First-principles data

crystal & space group & case & theory & remark & result & measured \\
\hline
ordered CdS$_{0.5}$Se$_{0.5}$ & #115 & - & DFT-PBEsol & - & compression modulus 57 GPa & - \\
AlB$_2$P$_2$As & #119 & - & r²SCAN+D4 & - & compression modulus 128 GPa & - \\
WCdBa$_2$O$_6$ & #225 & at the lattice parameters of Ba$_2$MgWO$_6$ & DFT-PBEsol & - & calculated band gap 2.8 eV & - \\
CuAl & #194 & at the lattice parameters of SnCu & PW91 & - & calculated band gap 0.0 eV & unstrained CuAl (C2/m): band gap 0 eV (metallic, no gap) \\
SiRuGe & #129 & - & DFT-r2SCAN & - & atomic volume 15 Å³ per atom & - \\
2H-ZnS & - & P = 2.5 GPa & mBJ & - & directionally averaged hole effective mass (harmonic mean) 0.661 m0 & ZnS (P63mc) at ambient pressure: hole mass 0.49 m_e (in the basal plane, top) \\
VTaC$_2$ & #187 & - & DFT (LDA) & - & E$_f$ -0.3 eV per atom & - \\
RbO$_3$Cl & #160 & - & DFT (LDA) & - & directionally averaged hole effective mass (harmonic mean) 2.978 m0 & - \\
PdLi & #187 & - & DFT-r2SCAN & - & resistivity–mean free path product in the basal plane 9.263 10⁻¹⁶ Ω m²; ρλ figure of merit for c-axis transport 34.97 10⁻¹⁶ Ω m² & - \\
Mo$_2$WTa & #10 & - & MACE-MPA-0 (machine-learned potential) & - & E$_f$ -0.1 eV per atom & - \\
La2Bi & I4/mmm & - & PET-OMAD-S (machine-learned potential) & - & G$_{VRH}$ 9.98 GPa; Hill-averaged Young's modulus 27.90 GPa; C11 80.14 GPa; C12 23.27 GPa; C13 30.43 GPa; C33 84.35 GPa & - \\
Li4HCl3 & Pm-3m & - & DFT-PBEsol & - & electron effective mass m* 0.51 m0 & - \\
CuBa$_2$O$_2$Br & #166 & at the lattice parameters of Ba$_2$CuO$_2$Cl & DFT-PBEsol & - & calculated band gap 2.2 eV & - \\
MoNbTa & #156 & - & DFT-PBEsol & without LO-TO splitting & ω$_{max}$(Γ) 212 cm⁻¹ & - \\
cristobalite-like BPO$_4$ & - & P = 4 GPa & HSE06@PBE & - & calculated band gap 9.7 eV & - \\
InYN$_2$ & #115 & - & DFT-PBEsol & - & directionally averaged hole effective mass (harmonic mean) 0.992 m0; G$_{VRH}$ 33.24 GPa; Hill-averaged Young's modulus 91.47 GPa; C11 198.3 GPa; C12 70.20 GPa & - \\
antifluorite Na$_2$Se & - & P = 1 GPa & DFT (LDA) & - & electron effective mass m* 0.22 m0 & - \\
AlCuHf$_2$ & #123 & at the lattice parameters of Ti$_2$CuAl & DFT-PBEsol & - & electronic DOS in a window of about ±0.2 eV centered on the Fermi energy 0.458 states/eV per atom; mean magnitude of the group velocity on the Fermi surface 4.690 10⁵ m/s; G$_{VRH}$ 94.38 GPa; Hill-averaged Young's modulus 247.4 GPa; C11 319.5 GPa; C12 145.2 GPa & - \\
B1 YS & - & - & DFT (LDA) & - & atomic volume 20 Å³ per atom & volume 20.65 Å³/atom (diffraction) \\
MgZn2Te3 & I-4m2 & - & PET-OMAD-S (machine-learned potential) & without LO-TO splitting & ω$_{max}$(Γ) 280 cm⁻¹ & - \\
InP & - & - & DFT (LDA) & - & calculated band gap 0.4 eV & band gap 1.35 eV (cubic (-43m)) \\
hexagonal close-packed Ti & - & - & DFT-r2SCAN & - & atomic volume 17 Å³ per atom & volume 17.66 Å³/atom (diffraction) \\
Ga$_2$HgSe$_4$ & #82 & at the lattice parameters of HgGa$_2$S$_4$ & r²SCAN+D3(BJ) & - & electron effective mass m* 0.15 m0 & - \\
Nb$_2$TaTiC$_4$ & #119 & - & DFT-r2SCAN & without LO-TO splitting & ω$_{max}$(Γ) 649 cm⁻¹ & - \\